Calculated properties

Cu2CdTiSeS3 [P1] by DFT (PBEsol) → atomic volume 20 Å^3/atom
Na2AgBiS4 [I-4] by DFT (r2SCAN) → atomic volume 28 Å^3/atom
D022 VPt3 [I4/mmm] by DFT (r2SCAN) → atomic volume 15 Å^3/atom; vs expt.: volume = 14.58 Å³/atom (diffraction)
15R-ZnS [R3m] by DFT (LDA) → atomic volume 19 Å^3/atom; vs expt.: volume = 19.85 Å³/atom (15-layer polytype, diffraction)
Ti5Pd [P4/mmm], ε_[001] = +0.8%, uniaxial by DFT (PBEsol) → atomic volume 16 Å^3/atom
LiZrPd2 [P63/mmc] by DFT (LDA) → atomic volume 16 Å^3/atom
Mg2AsP7 [P1], -3% uniaxial strain along [001] by DFT (PBEsol) → atomic volume 20 Å^3/atom
CrV2MoN4 [P-3m1], P-3m1 order with 18% unlike pairs by SevenNet-l3i5 (machine-learned potential) → atomic volume 9 Å^3/atom
Cr2FeGaN [P4/mmm], under biaxial strain of -1.2% in the (001) plane by DFT (r2SCAN) → atomic volume 12 Å^3/atom
AgSnTlS3 [Cmcm] by MS-B86bl → atomic volume 25 Å^3/atom
Hf3TaS2Te5Se [Pm], under biaxial strain of +3% in the (010) plane by HSE06+D3(BJ) → atomic volume 26 Å^3/atom
Ba4Zn6AlTlSn8 [I-42m] by PET-OMat-S (machine-learned potential) → atomic volume 28 Å^3/atom
C10H4Cl2N2S [P-1], pressurized to 3 GPa by PET-MAD-S 1.6+D3(BJ) (machine-learned potential) → atomic volume 11 Å^3/atom; vs expt.: C10H4Cl2N2S (P-1) at ambient pressure: volume = 13.25 Å³/atom (299 K, diffraction)
LiNbPt2 [P4/mmm] by DFT (r2SCAN) → atomic volume 15 Å^3/atom
Mn5S6 [P-31c] by DFT (PBEsol) (remark: not the ground state) → atomic volume 13 Å^3/atom
ZnHgSSe [P3m1] by PET-OMat-S (machine-learned potential) → atomic volume 25 Å^3/atom